Simulation summary

formula & symmetry & case & method & remark & result & expt. \\
\hline
YSc4N5 & I4/m & - & PET-MAD-S 1.6 (machine-learned potential) & - & single-crystal elastic constant C44 153.8 GPa; ν_VRH 0.170; polycrystalline longitudinal elastic wave velocity vl 9.020 km s⁻¹; polycrystalline transverse sound velocity 5.686 km s⁻¹; Debye temperature (elastic) 814.1 K & - \\
orthorhombic ordered Sn0.5Si0.5O2 & #65 & Si(Sn)^0 defect, simulation box of 24 atoms & r2SCAN meta-GGA & - & average nearest-neighbor outward relaxation at the defect site -0.164 Å; largest atomic shift in the host crystal 0.232 Å & - \\
B20 RhGe & P213 & (001) surface, 9.7 Å film & GGA-PBE & doubtful: it includes the strain energy of another functional's geometry & surface energy γ 1.07 J/m² & - \\
cubic Ba2Si (barium silicide) & #225 & (111) surface plane, 18.5-Å-thick slab & r2SCAN meta-GGA & - & EA 1.58 eV & - \\
V2AlC MAX phase & - & Zn(Al) defect, 1-in-8 replacement & r2SCAN meta-GGA & - & density of states within about 0.4 eV of the Fermi energy 0.533 states/eV per atom & - \\
tetragonal BeZnSe2 (beryllium zinc selenide) & #122 & (110) surface plane, 5.8-Å-thick slab & GGA-PBE & - & surface energy γ 0.41 J/m² & - \\
cubic Nb (110) surface & #229 & 14.0-Å-thick slab & GGA-PBEsol & doubtful: it includes the strain energy of another functional's geometry & surface energy γ 2.33 J/m² & Nb (Im-3m): mean surface energy 2.1 J/m² (high temperature, printed temperature unit doubtful) \\
rhombohedral CaSnO3 (calcium tin oxide) & #148 & - & r2SCAN meta-GGA & - & conduction-band effective mass 0.38 m₀ & - \\
chalcopyrite LiGaSe2 & - & - & AM05 & - & calculated largest eigenvalue gap in the neighborhood of the Fermi level 2.187 eV; calculated energy separation between the highest filled and lowest empty states 2.187 eV & band gap 3.4 eV (powder, optical band gap) \\
monoclinic La2SO6 (001) surface & #15 & 7.9-Å-thick slab & GGA-PBEsol & - & surface energy γ 0.77 J/m² & - \\
hexagonal HfMoN2 (hafnium molybdenum nitride) & #187 & (11-20) surface plane, 5.4-Å-thick slab & PET-MAD-S 1.6 (machine-learned potential) & - & surface energy γ 1.21 J/m² & - \\
tetragonal intermetallic PtPb4 & #125 & - & EAM (force field) & doubtful: it relaxed to a cell whose proportions differ from the given one's by over 8% & cell volume per atom 29.1 Å³/atom & volume 26.55 Å³/atom (diffraction) \\
TaB & Cmcm & (001) surface, 7.9 Å film & GGA-PBE & doubtful: it includes the strain energy of another functional's geometry & surface energy γ 3.50 J/m² & - \\
orthorhombic Zn3CdSSeTe2 & #25 & - & MACE-MPA-0 (machine-learned potential) & - & polycrystalline transverse sound velocity 1.968 km s⁻¹; Debye temperature (elastic) 217.8 K & - \\
orthorhombic ordered W0.5Mo0.5S2 & #59 & two-dimensional structure, number of layers: 2 & r2SCAN+rVV10 & - & EA 4.23 eV & - \\
orthorhombic In & #63 & - & r2SCAN meta-GGA & - & density of states within about 0.4 eV of the Fermi energy 0.450 states/eV per atom & - \\
orthorhombic TaNbAsP & #44 & - & PET-OMAD-S (machine-learned potential) & without LO-TO splitting & maximum zone-center phonon frequency (no LO-TO splitting) 371 1/cm & - \\
rhombohedral MnRuO3 (manganese ruthenium oxide) & #161 & - & GGA-PBE & - & heat of formation -1.19 eV per atom & - \\
monoclinic Ga6P3Sb2As (100) surface & #5 & 6.1-Å-thick slab & PBE+D3(BJ) & - & valence band maximum below the vacuum level 5.04 eV & - \\
Pb3C2Ge & P3m1 & (11-20) surface, 6.0 Å film & GGA-PBEsol & doubtful: it includes the strain energy of another functional's geometry & surface energy γ -0.11 J/m² & - \\
Na2SeO4 & Fddd & - & GGA-PBE & - & average high-frequency dielectric constant 2.476; direction-averaged n(0) 1.574 & refractive index 1.534 (powder, at 589 nm, greatest principal value, grain immersion) \\
tetragonal CuO (copper oxide) & #131 & (101) surface plane, 10.0-Å-thick slab & PET-OMat-S (machine-learned potential) & - & surface energy γ 0.67 J/m² & - \\
orthorhombic In5N4As & #44 & - & SevenNet-l3i5 (machine-learned potential) & - & cell volume per atom 18.2 Å³/atom & - \\
orthorhombic intermetallic Ta3Al5 & #47 & Vac(Ta)^0 defect (next to 10 Al and 2 Ta), Ta-rich limit, 32-atom supercell & r2SCAN meta-GGA & - & E_form 1.12 eV & - \\
orthorhombic Ta2O5 (tantalum oxide) & #65 & (010) surface plane, 6.6-Å-thick slab & GGA-PBE & - & valence band maximum below the vacuum level 5.61 eV & - \\
Be5Cd & R32 & - & GGA-PBEsol & - & calculated density 4.253 g/cm^3; average nearest-neighbor distance 2.332 Å; lattice parameter a 4.307 Å; lattice constant c 11.48 Å; average nearest-neighbor distance around Be (CN = 12) 2.438 Å; average nearest-neighbor distance around Cd (CN = 12) 2.458 Å & - \\
AgGaO2 & I-42d & - & GGA-PBEsol & - & lattice parameter a 5.056 Å; lattice constant c 8.379 Å; calculated density 6.498 g/cm^3; average nearest-neighbor distance 1.974 Å; minimum atomic pair distance r_min 1.850 Å & - \\
trigonal SbBN2 & #156 & Se(N) defect (site 2 of 4), 25% Se substitution & DFT-LDA & - & density of states within about 0.4 eV of the Fermi energy 0.170 states/eV per atom & - \\
FeB (iron boride) & - & thin (001)-oriented layer, ≈7-Å-thick layer & RPBE & - & net spin moment 0.69 μB per atom & - \\
Ca2SeTe & R3m & (11-20) surface, 4.7 Å film & GGA-PBEsol & - & calculated smallest valence-to-conduction band gap at the same k-point 2.624 eV & - \\
orthorhombic ordered Ge0.5Si0.5O2 (100) surface & #31 & 5.6-Å-thick slab & GGA-PBEsol & - & calculated smallest valence-to-conduction band gap at the same k-point 2.904 eV & - \\
Si2GeSn & R3m & (11-20) surface, 6.1 Å film, hydrogen-capped & HSE06 hybrid DFT & - & calculated bandgap 2.14 eV & - \\